First-principles data

ordered W₀.₇₅Mo₀.₂₅Se₂ [P6̄m2, no. 187] | rev-vdW-DF2 | calculated direct band gap 1.253 eV
Cl6 Cs2 Ti1 [Fm3̄m, no. 225] | GGA-PBE | ν_VRH 0.287 | vL (polycrystal) 2.204 km s⁻¹ | S-wave velocity of the polycrystalline material 1.206 km s⁻¹ | θD from elastic constants 124.7 K
TaNbCN [P4/mmm], -1.2% biaxial strain in the (001) plane | GGA-PBE | calculated electronic band gap 0.00 eV
SnSi5C6 [P3m1] | GFN1-xTB (tight binding) | single-crystal elastic constant C13 82.39 GPa | single-crystal elastic constant C33 425.4 GPa | single-crystal elastic constant C44 96.85 GPa
LaCu2 [P6/mmm] | GGA-PBEsol | in-plane ρ0 × λ (⊥ c) 9.554 10⁻¹⁶ Ω m² | ρ0 × λ (∥ c) 15.82 10⁻¹⁶ Ω m²
ordered Ge₀.₇₅Si₀.₂₅O₂ [Cmmm, no. 65], biaxial ε∥ = +1.5%, (001) plane | TASK | electron band mass 0.33 m_0
Pb2ScNbO6 [P4/mmm] | r²SCAN+rVV10 (remark: doubtful) | electron band mass 0.45 m_0
Ga1 In5 N6 [Pmm2, no. 25] | r2SCAN meta-GGA | θD from elastic constants 406.6 K
Ir1 Si1 V1 [F4̄3m, no. 216] | PET-OMat-S (machine-learned potential) | vL (polycrystal) 5.375 km s⁻¹ | S-wave velocity of the polycrystalline material 2.775 km s⁻¹ | θD from elastic constants 368.3 K
rutile GeO2 [P42/mnm] | HSEsol | calculated electronic band gap 3.09 eV [lab value: band gap 4.68 eV (rutile)]
Au2 Ni1 Pt1 [P2/m, no. 10] | GGA-PBE (remark: doubtful) | average DOS within approximately ±0.4 eV of the Fermi level 0.951 states/eV per atom | degree of spin polarisation around EF -39.68 %
P8 Si3 Zr3 [P6̄, no. 174] | PET-OMAD-S (machine-learned potential) (remark: without LO-TO splitting) | ω_max(Γ) 465 cm-1
FeSe [Cmme], +1.2% biaxial strain in the (001) plane | rev-vdW-DF2 | atomic volume 18.6 A^3/atom [lab value: unstrained FeSe (P4/nmm): volume 19.65 Å³/atom (293 K, diffraction)]
CdZnS2 [P3m1], +3% biaxial strain in the (0001) plane | Stillinger-Weber (force field) | atomic volume 23.0 A^3/atom
YGe2NbO8 [I-4], -1% uniaxial strain along [100] | GGA-PBEsol | ΔE vs. the undeformed cell 0.909 meV per atom | applied uniaxial stress (σ > 0 for tension) -2.561 GPa
Mo1 Na2 O4 [Fd3̄m, no. 227] | LAK | atomic volume 13.1 A^3/atom [lab value: volume 13.50 Å³/atom (298 K, diffraction)]